{"compound": "WMoS2Se2", "system": "sheet", "method": "HSE06@PBE", "calculated smallest direct gap [eV]": 1.990}
{"compound": "InTaS2Se2", "space_group": "Pm", "method": "PBE0", "calculated smallest direct gap [eV]": 1.442}
{"compound": "ZnCdGa4O8", "space_group": "F-43m", "system": "P = 7.5 GPa", "method": "PBEsol", "calculated smallest direct gap [eV]": 2.240}
{"compound": "MoSTe", "space_group": "Cm", "method": "PBE0@PBE", "calculated smallest direct gap [eV]": 2.119}
{"compound": "HfSnS4", "space_group": "P-3m1", "method": "HSE06@PBE", "calculated smallest direct gap [eV]": 2.542}
{"compound": "Pb2SSe", "space_group": "R-3m", "method": "LDA", "calculated smallest direct gap [eV]": 0.167, "experiment": "PbS0.5Se0.5 (alloy, Fm-3m): band gap 0.33 eV (300 K)"}
{"compound": "ZrGe2O6", "space_group": "C222", "method": "PBE", "calculated smallest direct gap [eV]": 4.043}
{"compound": "Sc2GaAlO6", "space_group": "P-6m2", "method": "PBE", "calculated smallest direct gap [eV]": 3.467}
{"compound": "Y2GeSiO7", "space_group": "Cm", "system": "+2% uniaxial strain parallel to [001]", "method": "r²SCAN", "calculated smallest direct gap [eV]": 5.211}
{"compound": "WS2", "space_group": "P63/mmc", "system": "-1.5% biaxial strain parallel to (0001)", "method": "PW91", "calculated smallest direct gap [eV]": 2.048, "experiment": "WS2 (P63/mmc): smallest direct gap 1.97 eV (roughly, as the A exciton's energy, at an unstated temperature, by spectroscopic ellipsometry, on exfoliated multilayer flakes)"}
{"compound": "NaYbTe2", "space_group": "R-3m", "method": "HSEsol", "remark": "4f levels left out", "calculated smallest direct gap [eV]": 3.144}
{"compound": "PAsO4", "space_group": "Pnma", "system": "-1% biaxial strain parallel to (100)", "method": "r2SCAN+D3(BJ)", "calculated smallest direct gap [eV]": 5.495}
{"compound": "SnSi2", "space_group": "Imm2", "system": "[010], [001] shear strain component = +3.38%", "method": "PBE0@PBE", "calculated smallest direct gap [eV]": 1.854}
{"compound": "Zn2HfSnO6", "space_group": "R3", "system": "+2% biaxial strain parallel to (0001)", "method": "optB88-vdW", "calculated smallest direct gap [eV]": 2.633}
{"compound": "YLaSi2O7", "space_group": "C2", "method": "PBE", "calculated smallest direct gap [eV]": 4.782}
{"compound": "Zn5SeTe4", "space_group": "Imm2", "method": "HSE06@PBE", "calculated smallest direct gap [eV]": 1.876}
{"compound": "LiAuTa2O6", "space_group": "R3", "method": "r2SCAN0", "calculated smallest direct gap [eV]": 3.865}
{"compound": "YScN2", "space_group": "I41/amd", "method": "HSE06", "calculated smallest direct gap [eV]": 0.975}
{"compound": "Ba2SnTiO6", "space_group": "P4/mmm", "system": "P = 4 GPa", "method": "HSE06", "calculated smallest direct gap [eV]": 3.404}
{"compound": "WMoTe4", "space_group": "P-6m2", "system": "-0.5% biaxial strain parallel to (0001)", "method": "HSE06@PBE", "calculated smallest direct gap [eV]": 1.511}
{"compound": "ScInAl2N4", "space_group": "P3m1", "system": "biaxially strained by -3% in the (10-10) plane, cell otherwise fixed", "method": "PBEsol", "calculated smallest direct gap [eV]": 1.667}
{"compound": "YbNb2O6", "space_group": "P4/mmm", "system": "keeping the EuNb2O6 lattice", "method": "PBEsol", "remark": "4f levels left out", "calculated smallest direct gap [eV]": 1.964}
{"compound": "Pb2GeSiO8", "space_group": "Cmm2", "method": "LAK", "calculated smallest direct gap [eV]": 0.383}
{"compound": "CdSiO3", "space_group": "C2/m", "method": "mBJ", "calculated smallest direct gap [eV]": 3.671, "experiment": "CdSiO3 (P21/c): band gap 5.1 eV (powder, 10 K, synchrotron UV-VUV luminescence excitation edge)"}
{"compound": "Y2BiTaO7", "space_group": "Imma", "method": "HSE06", "calculated smallest direct gap [eV]": 3.201}
{"compound": "WMoSSe3", "space_group": "P3m1", "system": "+2% biaxial strain parallel to (0001)", "method": "PBE0@PBE", "calculated smallest direct gap [eV]": 2.493}
{"compound": "CuPt-ordered Ga2PAs", "method": "HSEsol", "calculated smallest direct gap [eV]": 1.543, "experiment": "GaP0.5As0.5 (alloy, F-43m): smallest direct gap 2.04 eV (polycrystal, 1e+17 carriers per cm³, 300 K, electroreflectance)"}
{"compound": "Al4P2AsSb", "space_group": "Pmm2", "method": "PBE0@PBE", "calculated smallest direct gap [eV]": 1.972}
{"compound": "MoTe2", "system": "freestanding sheet", "method": "LDA", "calculated smallest direct gap [eV]": 1.237}
{"compound": "coesite (SiO2)", "system": "biaxially strained by +2.25% in the (001) plane, cell otherwise fixed", "method": "HSE06@PBE", "calculated smallest direct gap [eV]": 7.522, "experiment": "unstrained SiO2 (P42/mnm): optical gap 8.75 eV (single crystal, 290 K, optical absorption threshold)"}
{"compound": "cubic BaSnO3", "system": "-2.4% biaxial strain parallel to (110)", "method": "PBE", "calculated smallest direct gap [eV]": 1.263, "experiment": "unstrained BaSnO3 (cubic perovskite, Pm-3m): smallest direct gap 3.57 eV (single crystal, 300 K, STEM-EELS)"}
{"compound": "Al8AsP3Sb4", "space_group": "R3m", "system": "P = 4.5 GPa", "method": "PBE0@PBE", "calculated smallest direct gap [eV]": 1.522}